Simulation summary

Mn2InAsTe in I4mm, #107 / r2SCAN+rVV10 / largest atomic moment: 3.96 μB / magnetisation: 0.00 T / lead of parallel spins over the best other order: -403 meV per magnetic atom
Mn2PtTe3I2 in P-3m1, #164 / r2SCAN+rVV10 / largest atomic moment: 4.44 μB / magnetisation: 0.00 T / size of the spin polarisation at Fermi level: 0.0 % / lead of parallel spins over the best other order: -86 meV per magnetic atom
Na3VNF5 in P-1, #2, element: V / PBEsol+U+V (U and V by linear response) / largest moment of an atom by PBEsol+U+V: 1.83 μB
Y3Mg13 in Im-3m, #229 / PBE / volume: 24.9 Å³ per atom
Sb in I-43d / PBE / magnetic moment: 0.00 μB per atom
KPdF6 in R-3, #148 / r²SCAN / density: 3.85 g/cm³ / cohesive energy: 3.06 eV/atom / states at Fermi level: 0.56 per eV per atom
NaCoF4 in P21/c / r2SCAN+U / volume: 11.9 Å³ per atom
Cu2WO4 in Fmm2 / HSE06 / band gap by HSE06: 1.05 eV; vs expt.: Cu2WO4 (P1): band gap 1.97 eV (powder, diffuse reflectance)
K2FeVO5 in C2 / r2SCAN+U / magnetic moment: 0.00 μB per atom
TiTcS2Br2 in P-1 / r2SCAN+rVV10 / density: 4.71 g/cm³ / energy above competing phases: 90 meV/atom / cohesive energy: 4.53 eV/atom
Cs3MnO4 in Imm2, #44 / r2SCAN+U (remark: the magnetic order is undecided) / magnetic moment: 0.25 μB per atom
YCl2F in P63/mmc, #194 / rev-vdW-DF2 / computed band gap: 4.29 eV
Fe2CoIr in P4/mmm, #123 / r2SCAN+rVV10 / largest atomic moment: 3.23 μB / magnetisation: 2.11 T / size of the spin polarisation at Fermi level: 68 % / lead of parallel spins over the best other order: 123 meV per magnetic atom
CsKCrI4 in P-4n2 / r²SCAN / density: 3.51 g/cm³ / energy above competing phases: 73 meV/atom / cohesive energy: 2.64 eV/atom
Co2(PO4)Cl in C2/c / r2SCAN+U / density: 3.93 g/cm³ / energy above competing phases: -2 meV/atom; vs expt.: density 3.92 g/cm³ (single crystal)
La2Y4Se11 in Pm, #6 / r²SCAN / formation energy: -1.96 eV per atom